Compound; Space group; Functional; E_f [eV/atom]; measured
Na1 O6 Sn2 V1; P21/c, no. 14; r²SCAN+U; -1.98; -
Ga4 Sb2 Sn1 Te1; I-42m, no. 121; HSE06; -0.23; -
tetragonal Cu3SnS4; -; r²SCAN+rVV10; -0.44; -
Nb1 Rh2; Cmmm, no. 65; r2SCAN; -0.55; -
Fe3Pb2; R-3m; r2SCAN; 0.29; -
rock-salt BaPo; -; r2SCAN; -1.88; -
Ag2 Cu1 Ta1 Te4; P-42m, no. 111; r2SCAN; -0.30; -
ScMn2; Cmcm; r2SCAN; -0.13; -
O13 V6; C2/m, no. 12; r²SCAN+U; -2.40; formation enthalpy -1062 kcal/mol (298 K)
B6 Hf2 Y1; P6/mmm, no. 191; r2SCAN; -0.94; -
Mg16 Mn1 P16 Sr7; Cm, no. 8; r²SCANh; -1.09; -
Ag2CO3; P21/m; r²SCAN+rVV10; -0.87; formation enthalpy -505.8 kJ/mol (powder, 298 K, standard thermochemical value)